First-principles data

With HSE06, we obtain for AlLaZnIn₂ [I4̄m2] (same cell size and shape as MgLaZnIn₂) a calculated band gap of 0.00 eV.
As measured, ZnTe (P63mc) has a band gap of 2.3 eV (nanostructure, micro-photoluminescence of single nanowires at room temperature). With HSE06, we obtain for wurtzite ZnTe [P63mc] a calculated band gap of 2.27 eV.
Calculations on YCuOS [R3̄m] with HSE06 yield a calculated band gap of 2.88 eV.
With GFN1-xTB (tight binding), we obtain for B3NP2 [Imm2] (-3% uniaxial strain along [010]) a calculated band gap of 2.05 eV.
Calculations on GeAsSe [Pnna] (ε_biax = -1.5% in the (001) plane) with HSE06+D3(BJ) yield a calculated band gap of 2.49 eV.
As measured, Al0.5In0.5P (alloy, F-43m) has a smallest direct gap of 2.61 eV (film, 6e+17 carriers per cm³, p-type cladding layer in laser structure, photoreflectance). Calculations on InAlP₂ [C2/m] with HISS yield a calculated band gap of 0.00 eV.
With r2SCAN+rVV10, we obtain for Hf₂SSe₂Te [P3m1] (under uniaxial strain of +1.5% in the [112̄0] direction) a calculated band gap of 0.00 eV.
With TM, we obtain for Zr₄RuAlN₂ [P6̄m2] a calculated band gap of 0.00 eV.
Calculations on Sc₃HfSb₂C₂ [P3m1] with HSE06 yield a calculated band gap of 0.00 eV.
Calculations on Ag₂CdSnSSe₃ [Cm] with r2SCAN50 yield a calculated band gap of 3.39 eV.
Calculations on Pd₃Au [I4/mmm] (ε_biax = -1.5% in the (100) plane) with r2SCAN+D3(BJ) yield a calculated band gap of 0.00 eV.
Calculations on Rb2ZnSnTe4 [I-42m] with HSE06 yield a calculated band gap of 1.51 eV.
With LDA, we obtain for KTlS [P3m1] (same cell size and shape as RbTlS) a calculated band gap of 1.47 eV.
Experimentally, Ba2BiNbO6 (double perovskite, R-3) has a band gap of 2.8 eV (film, 300 K, UV-vis-NIR absorption). With LDA, we obtain for Ba2BiNbO6 [R-3] (+2% biaxial strain in the (0001) plane) a calculated band gap of 2.08 eV.
With MVS, we obtain for Mn₂Hg₂SeTe₃ [P3m1] (remark: not the ground state) a calculated band gap of 0.51 eV.
With r2SCAN, we obtain for AgGaSe₂O₈ [C2/m] (ε_biax = -1% in the (001) plane) (remark: doubtful: two programs disagree under PBEsol) a calculated band gap of 1.94 eV.